Calculated properties

CeNi4Al (Cmmm, #65) by MACE-MPA-0 (machine-learned potential) → E_form -0.5 eV per atom
chalcopyrite copper gallium ditelluride by rSCAN → volume per atom 27 A^3/atom
MgBi2SnO6 (Cm, #8) by GGA-PBE → shortest bond length from Bi to its first coordination sphere 2.141 Å, maximum first-shell Bi–neighbour separation r_max 2.618 Å
Y2TaPO8 (Cm), on the lattice of Ce2TaPO8 by GGA-PBE → calculated E_g 2.6 eV
Zr3C2 (P63/mmc, #194), at 8 GPa by GGA-PBEsol → volume per atom 15 A^3/atom
ordered Hg0.5Mg0.5Se (P3m1, #156) by MACE-MPA-0 (machine-learned potential) → volume per atom 29 A^3/atom
Hf2RuVO8 (Cmm2, #35) by SCAN (remark: doubtful) → maximum site-projected spin moment 1.064 μB
Zn2SnGeO6 (R3, #146), +2% uniaxial strain along [0001], other dimensions held by LDA → directionally averaged hole effective mass (harmonic mean) 2.207 mₑ, E_strain 2.974 meV atom⁻¹, uniaxial normal stress (compression negative) 4.824 GPa
LiScAs2O7 (C2), -2.4% uniaxial strain along [100] by PET-OMAD-S (machine-learned potential) → volume per atom 12 A^3/atom
Ga3AlAs4 (P3m1), +2.4% uniaxial strain along [0001] by GFN1-xTB (tight binding) → volume per atom 24 A^3/atom
Cu2NiTi3S8 (R-3m), -0.8% biaxial strain in the (0001) plane by GGA-PBE → lattice parameter a 6.936 Å, unit-cell edge length c 17.62 Å, ρ 3.976 g/cc, average nearest-neighbor distance ⟨d_NN⟩ 2.303 Å, shortest bond length from Ti to its first coordination sphere 2.432 Å, maximum first-shell Ti–neighbour separation r_max 2.442 Å
KMgYN2 (P-4m2), at 2 GPa by HSE06@PBE → calculated smallest direct gap 2.774 eV
GeSi3 (R3m) by PET-OMat-S (machine-learned potential) (remark: without LO-TO splitting) → maximum zone-center phonon frequency (no LO-TO splitting) 485 1/cm; vs experimental value: Si0.75Ge0.25 (diamond-type random alloy, Fd-3m): highest zone-centre phonon 502 cm⁻¹ (film, 300 K, Raman scattering)
ReFeAs (P-62m, #189), at 10 GPa by GGA-PBE → magnetic moment 0.1 μB/atom
VWN2 (P4/mmm, #123) by GGA-PBE → ρ 11.28 g/cc, average nearest-neighbor distance ⟨d_NN⟩ 2.122 Å, lattice parameter a 3.019 Å, unit-cell edge length c 4.244 Å, mean distance d_avg of the 6 nearest atoms from the V site 2.131 Å
HgCdSTe (P-4m2) by PBE+D3(BJ) → bulk modulus B 48 GPa